| Formula | Space group | Case | Functional | Remark | Result | expt. |
|---|---|---|---|---|---|---|
| Ba2LaAg5O6 | C2/m, No. 12 | - | PBEsol | - | atomic volume 16.7 Å³/atom | - |
| TiCo | R-3m, No. 166 | - | MACE-MPA-0 (machine-learned potential) | - | heat of formation -0.08 eV per atom | TiCo (Pm-3m): formation enthalpy = -82.6 kJ/mol (298 K, direct synthesis calorimetry) |
| MnCoGe | P6_3/mmc, No. 194 | (0001) plane strained biaxially by +2% | LDA | - | mean density of states in a window of roughly ±0.2 eV centred on EF 0.725 states/eV per atom; degree of spin polarisation around EF -5.72 %; largest local magnetic moment (spin contribution) 2.929 μB | MnCoGe (hexagonal Ni2In-type, P63/mmc): ordered moment = 2.4 μB (for Mn, NMR) |
| Ag3In | P-6m2, No. 187 | - | PBE | - | compression modulus 72 GPa | - |
| akimotoite (MgSiO3) | R-3 | - | BLYP | without LO-TO splitting | highest optical phonon frequency at Γ 747 cm-1 | highest zone-centre phonon = 802 cm⁻¹ (powder, 293 K, Raman spectroscopy) |
| RuCoSi2 | P4/mmm, No. 123 | P = 12 GPa | PBEsol | - | atomic volume 10.9 Å³/atom | - |
| PdCo2Si6 | P-3m1, No. 164 | (10-10) plane strained biaxially by -4.5% | LDA | - | lattice constant c 9.321 Å; ρ 5.639 g/cm^3; mean nearest-neighbour distance 2.247 Å; shortest bond length from Pd to its first coordination sphere 2.386 Å; longest Pd bond length in the first coordination shell 2.492 Å; out-of-plane strain normal to (10-10) 5.948 % | - |
| B1 indium mononitride | - | - | LDA | doubtful: the gap is so narrow that the bands may be crossed or inverted | calculated minimum direct band gap 0.892 eV | InN (P63mc): band gap = 0.7 eV (300 K, direct) |
| Mn2Fe3CoNi4 | P4mm, No. 99 | - | MACE-MPA-0 (machine-learned potential) | - | heat of formation -0.02 eV per atom | - |
| AuHO2 | - | 2D sheet, uniaxially strained by +1.5% along a shortest lattice vector, transverse dimensions unchanged | PBE | - | strain energy Es 2.109 meV atom⁻¹; uniaxial stress (tension positive) 1.294 N/m | - |
| AlB2P2As | Imm2, No. 44 | -1% [010] uniaxial strain | PET-OMAD-S (machine-learned potential) | - | strain energy Es 0.858 meV atom⁻¹; tension-positive uniaxial stress -1.931 GPa | - |
| tetragonal barium metatitanate | - | (110) plane strained biaxially by +0.8% | PET-OMat-S+D3(BJ) (machine-learned potential) | - | strain energy Es 1.318 meV atom⁻¹; average of the two in-plane principal stresses (tension taken as positive) 1.980 GPa | - |